Calculated properties

Calculations on Si (silicon) [I-43m, cubic] (under 1 GPa pressure) with GGA-PBE yield an a of 10.06 Å, a density of 2.107 g/cm3, a mean distance to the closest neighbouring atom of 2.347 Å, a shortest bond length from Si to its first coordination sphere of 2.341 Å, a maximum first-shell bond length around silicon of 2.406 Å and a relative change in volume ΔV/V0 of -1.213 %. Experimentally, Si (diamond structure, Fd-3m) at ambient pressure has a density of 2.35 g/cm³.
Calculations on HoB2 [P6/mmm] (-2% biaxial strain in the (0001) plane) with GGA-PBE yield an a of 3.198 Å, a c-axis length of 3.889 Å, a density of 8.994 g/cm3, a mean distance to the closest neighbouring atom of 2.125 Å, a shortest bond length from B to its first coordination sphere of 1.846 Å and a maximum first-shell bond length around boron of 1.846 Å. Experiment gives unstrained HoB2 (P6/mmm) a = 3.283, c = 3.815 Å (polycrystal, powder X-ray diffraction). Experiment gives unstrained HoB2 (hexagonal, P6/mmm) a density of 8.72 g/cm³.
Calculations on Pd3FeSn2 [Pnma, orthorhombic] with GGA-PBE yield an a of 7.389 Å, a lattice constant b of 3.124 Å and a c-axis length of 17.83 Å.
Calculations on SnTiMoTe6 [Cm, monoclinic] ((001) plane strained biaxially by -0.5%) with rev-vdW-DF2 yield an a of 14.63 Å, a lattice constant b of 3.713 Å, a c-axis length of 9.234 Å, a density of 6.981 g/cm3, a mean distance to the closest neighbouring atom of 2.779 Å and a shortest bond length from Sn to its first coordination sphere of 2.947 Å.
Calculations on Mg6ZnO7 [R-3m, rhombohedral] with GGA-PBE yield an a of 3.014 Å, a c-axis length of 51.63 Å, a density of 3.965 g/cm3, a mean distance to the closest neighbouring atom of 2.125 Å, a shortest bond length from O to its first coordination sphere of 2.111 Å and a maximum first-shell bond length around oxygen of 2.163 Å.
Calculations on ordered Mg0.5Zn0.5Se [Cm, monoclinic] ([001] axis strained uniaxially by +1.2%) with GGA-PBEsol yield an a of 15.10 Å, a lattice constant b of 4.067 Å, a c-axis length of 7.194 Å, a density of 4.223 g/cm3, a mean distance to the closest neighbouring atom of 2.478 Å and a shortest bond length from Mg to its first coordination sphere of 2.539 Å.
Calculations on MoVS4 [P-6m2, hexagonal] ([1-100] axis strained uniaxially by -1%) with rev-vdW-DF2 yield an a of 3.142 Å, a c-axis length of 12.09 Å, a density of 4.393 g/cm3, a mean distance to the closest neighbouring atom of 2.371 Å, a shortest bond length from V to its first coordination sphere of 2.343 Å and a maximum first-shell bond length around vanadium of 2.351 Å.
With GGA-PBEsol, we obtain for ScInSi2O7 [C2, monoclinic] ((001) plane strained biaxially by +2%) an a of 6.702 Å, a lattice constant b of 8.754 Å, a c-axis length of 4.628 Å, a density of 4.123 g/cm3, a mean distance to the closest neighbouring atom of 1.727 Å and a shortest bond length from Sc to its first coordination sphere of 2.099 Å.
With GGA-PBEsol, we obtain for ordered TiTa0.5Nb0.5Ru2 [P4/mmm, tetragonal] ((001) plane strained biaxially by +1.6%) an a of 3.110 Å, a c-axis length of 12.36 Å, a density of 10.75 g/cm3, a mean distance to the closest neighbouring atom of 2.667 Å, a shortest bond length from Ti to its first coordination sphere of 2.637 Å and a maximum first-shell bond length around titanium of 2.673 Å.
Calculations on AuCuAl2 [P-3m1, trigonal] with GGA-PBEsol yield an a of 3.845 Å, a c-axis length of 5.145 Å, a density of 7.926 g/cm3 and a mean distance to the closest neighbouring atom of 2.517 Å.
Calculations on Au3Cd2 [C2/m, monoclinic] ([010] axis strained uniaxially by -0.5%) with GGA-PBEsol yield an a of 9.172 Å, a lattice constant b of 4.127 Å, a c-axis length of 6.514 Å, a density of 15.11 g/cm3, a mean distance to the closest neighbouring atom of 2.881 Å and a shortest bond length from Cd to its first coordination sphere of 2.881 Å.
Calculations on GaAl3O6 [R3] with DFT-LDA yield an a of 4.785 Å, a c-axis length of 12.99 Å, a density of 4.771 g/cm3, a mean distance to the closest neighbouring atom of 1.855 Å, a shortest bond length from Al to its first coordination sphere of 1.849 Å and a maximum first-shell bond length around aluminum of 1.965 Å.
With GGA-PBE, we obtain for Mg4AuBi2Sb3 [Pm, monoclinic] ([100] axis strained uniaxially by -1.2%) an a of 7.348 Å, a lattice constant b of 4.779 Å, a c-axis length of 8.784 Å, a density of 5.813 g/cm3, a mean distance to the closest neighbouring atom of 2.827 Å and a shortest bond length from Au to its first coordination sphere of 2.647 Å.
Calculations on VPt2Se6 [C2/m] (-1.5% biaxial strain in the (001) plane) with PBE+D3(BJ) yield an a of 18.77 Å, a lattice constant b of 3.603 Å, a c-axis length of 5.257 Å, a density of 8.546 g/cm3, a mean distance to the closest neighbouring atom of 2.506 Å and a shortest bond length from Pt to its first coordination sphere of 2.503 Å.
With GGA-PBEsol, we obtain for ordered Na0.25Li1.75O [Cm, monoclinic] ((010) plane strained biaxially by +1%) an a of 11.46 Å, a lattice constant b of 3.281 Å, a c-axis length of 5.855 Å, a density of 2.079 g/cm3, a mean distance to the closest neighbouring atom of 1.953 Å and a shortest bond length from O to its first coordination sphere of 1.875 Å.
With r2SCAN meta-GGA, we obtain for LuYAl2O6 [Imm2, orthorhombic] an a of 5.187 Å, a lattice constant b of 7.412 Å, a c-axis length of 5.212 Å, a density of 6.859 g/cm3 and a mean distance to the closest neighbouring atom of 1.949 Å.
With r2SCAN meta-GGA, we obtain for Hg2PCl [P3m1, trigonal] an a of 4.315 Å, a c-axis length of 7.148 Å, a density of 6.736 g/cm3 and a mean distance to the closest neighbouring atom of 2.550 Å.
Calculations on Th2Au [I4/mcm] with r2SCAN meta-GGA yield an a of 7.470 Å, a c-axis length of 6.015 Å, a density of 13.08 g/cm3 and a mean distance to the closest neighbouring atom of 3.131 Å. As measured, it has a = 7.42, c = 5.95 Å (CuAl2 type).
With GGA-PBE, we obtain for ordered PbZr0.5Ti0.5O3 [P4/mmm, tetragonal] (under 12 GPa pressure) an a of 4.012 Å, a c-axis length of 7.946 Å, a density of 8.431 g/cm3, a mean distance to the closest neighbouring atom of 2.122 Å, a shortest bond length from Pb to its first coordination sphere of 2.756 Å and a maximum first-shell bond length around lead of 2.893 Å.
With GGA-PBEsol, we obtain for Ce2MnN2Cl2 [I4/mmm] an a of 3.732 Å, a c-axis length of 16.11 Å, a density of 6.423 g/cm3, a mean distance to the closest neighbouring atom of 2.369 Å, a shortest bond length from N to its first coordination sphere of 1.866 Å and a maximum first-shell bond length around nitrogen of 1.866 Å.
With GGA-PBE, we obtain for SmY2Fe2Co7 [R-3m, rhombohedral] an a of 5.109 Å and a c-axis length of 23.70 Å.
Calculations on ordered Ba0.5Sr0.5F2 [P4/mmm, tetragonal] with GGA-PBE yield an a of 4.278 Å, a c-axis length of 6.107 Å, a density of 4.471 g/cm3, a mean distance to the closest neighbouring atom of 2.595 Å, a shortest bond length from Ba to its first coordination sphere of 2.680 Å and a maximum first-shell bond length around barium of 2.680 Å.
Calculations on NbP (niobium phosphide) [I4_1md, tetragonal] ((001) plane strained biaxially by +0.8%) with GGA-PBEsol yield an a of 3.345 Å, a c-axis length of 11.21 Å, a density of 6.559 g/cm3, a mean distance to the closest neighbouring atom of 2.523 Å, a shortest bond length from P to its first coordination sphere of 2.523 Å and a maximum first-shell bond length around phosphorus of 2.536 Å. When unstrained NbP (NbP type, room-temperature phase, I41md) is measured, a = 3.325, c = 11.38 Å. When unstrained NbP (tetragonal, I41md) is measured, the density is 6.5 g/cm³ (298 K).
Calculations on L10 FePd [P4/mmm] (no spin) with GGA-PBEsol yield an a of 2.602 Å, a c-axis length of 3.632 Å, a density of 10.96 g/cm3 and a mean distance to the closest neighbouring atom of 2.585 Å. In the lab, FePd (L1_0, P4/mmm) shows a = 2.73, c = 3.73 Å (small primitive tetragonal cell).